- antifluorite K2Se [Fm-3m, #225], ε_biax = +3% in the (001) plane: GW (G0W0@PBE) theoretical minimum direct band gap 3.782 eV
- fluorite-type SiO2 [Fm-3m, #225]: HSE06@PBE theoretical minimum direct band gap 3.645 eV [experimental value: SiO2 (P42/mnm): optical gap 8.75 eV (single crystal, 290 K, optical absorption threshold)]